Simulation summary

compound, symmetry, system, theory, volume per atom [Å3/atom], lab value
hexagonal SrAuCu4, P-6m2, -, PET-OMat-S (machine-learned potential), 17, -
rhombohedral BaVF6, R-3m, -, HSE, 14, -
orthorhombic ordered Hf0.25Ti0.75Si, Pmmm, uniaxial strain ε = -2% along [100], PET-MAD-S 1.6 (machine-learned potential), 15, -
orthorhombic IrCoRhAl4, Amm2, -2% (001) biaxial strain, GGA-PBEsol, 14, -
tetragonal carbon disulphide, P4_2/mnm, +2.25% (001) biaxial strain, vdW-DF, 28, -
C22H17N, C2, at 4 GPa, r²SCAN+D3(BJ), 8, "C22H17N (C2) at ambient pressure: volume = 9.67 Å³/atom (133 K, diffraction)"
trigonal NbGeC2, P3m1, -1% (0001) biaxial strain, MACE-MPA-0 (machine-learned potential), 13, -
L12 TiPd3, -, -2.4% (111) biaxial strain, HSE, 14, unstrained TiPd3 (Pm-3m): volume = 13.94 Å³/atom (diffraction)
Ta2Ag2C, R-3m, -, r²SCAN+SOC, 15, -
anti-CdI2-type dititanium oxide, P-3m1, uniaxial strain ε = +1% along [0001], PET-OMat-S (machine-learned potential), 12, -
monoclinic ordered Hf0.5Ti0.5Te2, C2/m, -, r²SCAN+D3(BJ), 29, -
rhombohedral CaLa2PbO6, R-3, -, GGA-PBEsol, 15, -
MgTe, F-43m, +0.5% biaxial strain in the (110) plane, WC, 34, unstrained MgTe (P63mc): volume = 33.00 Å³/atom (diffraction)
monoclinic C10H4Bi2S2, P2_1/c, +2% (001) biaxial strain, HSE06+D3(BJ), 14, -
C4H5N3O2, P1, at 1.5 GPa, HSE06+D3(BJ), 9, "C4H5N3O2 (P1) at ambient pressure: volume = 9.69 Å³/atom (105 K, diffraction)"
orthorhombic ordered In0.25Al0.75P0.75As0.25, Pmm2, -, GFN1-xTB (tight binding), 23, -
triclinic La2PdAuAg4, P1, -, GGA-PBEsol, 21, -
tetragonal ZrTlAl2, P4/mmm, -, GGA-PBEsol, 19, -
tetragonal ZrIr2Co, P4/mmm, -1.2% (100) biaxial strain, GGA-PBEsol, 14, -
monoclinic SbSe2, C2/m, -2% (001) biaxial strain, rVV10, 28, -
hexagonal CaPtO3, P6_322, -, MACE-MPA-0 (machine-learned potential), 14, CaPtO3 (Cmcm): volume = 11.40 Å³/atom (diffraction)
B20 PtAl, -, uniaxial strain ε = +1.5% along [110], GGA-PBEsol, 14, -
trigonal ordered NbS0.5Se0.5Te, P3m1, -0.5% (0001) biaxial strain, rVV10, 25, -
orthorhombic ordered Mg0.25Cd0.75S0.75Se0.25, Pmmm, -, r²SCAN, 20, -